Computed values

crystal & space group & case & theory & remark & result & observed \\
\hline
NiSi3P4 & I-42m & +0.75% biaxial strain in the (110) plane & SevenNet-l3i5+D3(BJ) (machine-learned potential) & - & volume 17 Å³ per atom & unstrained NiSi3P4 (I-42m): volume = 17.22 Å³/atom (diffraction) \\
Al3P2As & P3m1 & - & GGA-PBE & without LO-TO splitting & top optical phonon 427 cm⁻¹ & - \\
NbTiS4 & R-3m & - & GGA-PBEsol & - & density 4.692 g/cm³; mean distance to the nearest neighbour 2.448 Å; lattice constant a 4.510 Å; lattice constant c 16.21 Å; mean distance from the S site to its 4 nearest neighbours 2.574 Å & - \\
Hg2ZnSTe2 & Imm2 & - & RPBE+D3 & doubtful: it includes the strain energy of another functional's geometry & energy of formation -0.2 eV per atom & - \\
Rb4SeS4 & P-43m & +1.5% shear strain between [110] and [001] & GGA-PBEsol & - & theoretical smallest direct gap 1.445 eV & - \\
ordered W0.5Mo0.5Co3 & P-6m2 & - & PET-OMat-S (machine-learned potential) & - & elastic constant C44 115.9 GPa & - \\
rock-salt InAs & - & [110] axis strained uniaxially by -1.6% & GGA-PBEsol & - & volume 22 Å³ per atom & unstrained InAs (F-43m): volume = 27.79 Å³/atom (diffraction) \\
CoPtFeMn & Pmmm & +1% isotropic strain within the (100) plane & GGA-PBE & - & net moment 0.0 μB per atom & - \\
Al2TiN3 & Pmmn & - & revPBE & doubtful: it includes the strain energy of another functional's geometry & energy of formation -1.1 eV per atom & - \\
chalcopyrite CuInSe2 & I-42d & - & PET-MAD-S 1.6+D3(BJ) (machine-learned potential) & - & volume 24 Å³ per atom & volume = 24.30 Å³/atom (293 K, diffraction) \\
CaSrSTe & R3m & +2% [0001] uniaxial strain, lateral dimensions fixed & HSE06@PBE & - & theoretical smallest direct gap 3.083 eV & - \\
AgCuZn2 & P4/mmm & - & GGA-PBE & - & volume 15 Å³ per atom & - \\
Zn5MgS6 & P3m1 & - & revPBE & - & energy of formation -0.9 eV per atom & - \\
TaTi3Si4 & Pmmm & +0.5% biaxial strain in the (100) plane & GGA-PBE & - & longest distance from Ti to its first shell of neighbours 2.940 Å; strain normal to the (100) plane -0.454 % & - \\
half-Heusler SnNiTi & F-43m & +2.25% isotropic strain within the (001) plane & GGA-PBE & - & volume 18 Å³ per atom & unstrained SnNiTi (F-43m): volume = 17.47 Å³/atom (diffraction) \\
Cd3Zn2S4Se & R3m & - & PET-OMat-S (machine-learned potential) & - & volume 24 Å³ per atom & - \\
Mg3Cd2ZnSe6 & P1 & Cm order with 40% unlike pairs & LDA & - & theoretical band gap 1.3 eV & - \\
SnSi5C6 & C2 & - & r²SCAN & - & volume 11 Å³ per atom & - \\
HfGa2SrO6 & R32 & - & GGA-PBEsol & - & energy of formation -2.5 eV per atom & - \\
ε-InSe & - & - & PBE+D3(BJ) & - & lowest optical phonon at the zone centre (negative if imaginary) 20.05 cm⁻¹ & - \\
InNi2As & Pmn2_1 & - & LDA & - & density 8.912 g/cm³; mean distance to the nearest neighbour 2.385 Å; lattice constant a 3.344 Å; lattice constant b 5.945 Å; lattice constant c 5.757 Å; mean distance from the Ni site to its 9 nearest neighbours 2.548 Å & - \\
NbZrCN & P4/mmm & [001] axis strained uniaxially by -0.5% & WC & - & theoretical band gap 0.0 eV & - \\
Ga3PAs2 & P6_3mc & - & HSE06@PBE & - & theoretical band gap 1.3 eV & - \\
alabandite (MnS) & - & - & GGA-PBE & not the ground state & volume 16 Å³ per atom & volume = 17.82 Å³/atom (diffraction) \\
Ge-III & - & - & GFN1-xTB (tight binding) & - & longitudinal speed of sound in a polycrystal 4.515 km/s; transverse speed of sound in a polycrystal 2.662 km/s; elastic Debye temperature 311.7 K & Ge (Fd-3m): longitudinal speed of sound = 5400 m/s, or 5.4 km/s (low frequency), transverse speed of sound = 3.26 km/s, Debye temperature = 360 K (approximate value) \\
GaAlCu2O4 & P-3m1 & -3% isotropic strain within the (0001) plane & HSE06 & - & theoretical band gap 2.8 eV & unstrained CuAl0.5Ga0.5O2 (alloy, R-3m): band gap = 2.84 eV (optical absorption) \\
HfTiCN & Pm & - & r²SCAN & - & volume 11 Å³ per atom & - \\
fluorite-type NiSi2 & - & - & GGA-PBEsol & - & density 4.871 g/cm³; mean distance to the nearest neighbour 2.334 Å; lattice constant a 5.390 Å; mean distance from the Ni site to its 8 nearest neighbours 2.334 Å & density = 4.859 g/cm³ (C1, X-ray), a = 5.39 Å (fluorite) \\
AlGaNP & P3m1 & - & GGA-PBE & - & energy of formation -0.5 eV per atom & - \\
VCuI2F & P2/m & - & HSE03 & - & largest spin moment on one atom 2.111 μB & - \\
AlGa3B2N6 & Cm & - & PBEsol+D3(BJ) & - & theoretical band gap 1.6 eV & - \\
Al2ScLaO6 & Imm2 & [001] axis strained uniaxially by +1.5% & optB88-vdW & - & theoretical band gap 3.6 eV & - \\